First-principles data

Calculations on cubic Cl2Sr (-2.4% axial strain in the [110] direction) with HSE06+D3 yield a volume per atom of 28 Å3/atom. Measurements on unstrained Cl2Sr (Fm-3m) find a volume of 28.30 Å³/atom (diffraction). With DFT (LDA), we obtain for CSn2 [#225] (remark: without LO-TO splitting) a highest Γ-point phonon frequency of 114 cm⁻¹.